DFT results

tetragonal HfSrO3 (space group I4/mcm, tetragonal) by r2SCAN -> calculated E_g^dir 4.73 eV [measured: HfSrO3 (Pnma): band gap 6.1 eV (film, spectroscopic ellipsometry)]
Yb3TlC (space group Pm-3m) by r2SCAN -> cell volume per atom 23.3 A^3/atom
PdPbO4 (space group P2/m, monoclinic) by r2SCAN -> E_form -0.66 eV/atom
HfSrN2 (space group P4/nmm, tetragonal) by PBE -> crystal density 7.21 g/cm³, E_coh 6.01 eV/atom
PdF3 (space group R-3, rhombohedral) by r2SCAN -> cell volume per atom 12.8 A^3/atom [measured: PdF3 (R-3c): volume 12.78 Å³/atom (diffraction)]
NaNbO3 (space group R3c) by PBE -> E_form -2.50 eV/atom [measured: NaNbO3 (Pbcm): formation enthalpy -1315.9 kJ/mol, or -2.7277 eV/atom (298 K)]
TiSr2O4(001) surface (space group Pnma, orthorhombic) by r2SCAN -> surface energy γ 0.88 J/m²
Pt2Pd3Co (space group P-62m, hexagonal) by r2SCAN -> magnetic moment per atom 0.70 Bohr magnetons per atom
Ni9Ba2B6 (space group R-3m, rhombohedral) by PBE -> crystal density 6.80 g/cm³, energy above the convex hull of competing phases 108 meV per atom, E_coh 5.15 eV/atom, density of states at the Fermi level 0.43 per eV per atom
WCdMg2N4 (space group Pmn2_1, orthorhombic) by HSE06 -> calculated band gap 3.57 eV
M'-TaYbO4 by r2SCAN -> shear modulus 76 GPa, modulus of elasticity in tension 195 GPa
SrNaP (space group P-62m, hexagonal) by HSEsol -> E_form -0.91 eV/atom